Simulation summary

compound & space group & measured & method & result \\
\hline
monoclinic Si₂As₁₁ & No. 10 & - & r2SCAN+rVV10 & calculated band gap 0.44 eV \\
rhombohedral Pd₂TeSe₂ & No. 166 & - & rev-vdW-DF2 & density 7.87 g/cm³; energy above competing phases 53 meV/atom; states at Fermi level 0.39 per eV per atom \\
orthorhombic molybdenum rhenium boride (MoRe₅B₂) & No. 38 & - & r2SCAN & volume 12.4 Å³/atom \\
Na2ZnF4 & Pbam & - & HSE06 & calculated least direct gap 7.10 eV \\
monoclinic gallium aluminum oxide (GaAlO₃) & No. 9 & GaAlO3 (alloy, R-3c): band gap 6.45 eV (film, XPS energy-loss onset) & HSE06 & calculated band gap 5.17 eV \\
monoclinic Fe₆Al₈Si₃Te₈ & No. 13 & - & r2SCAN & formation energy -0.32 eV/atom \\
tetragonal Mg₄GeSe₅ & No. 87 & - & r2SCAN+rVV10 & net magnetic moment 0.00 μB/atom \\
hexagonal Zr-Ru-Rh-Al compound ZrRuRhAl & No. 186 & - & r2SCAN & formation energy -0.63 eV/atom \\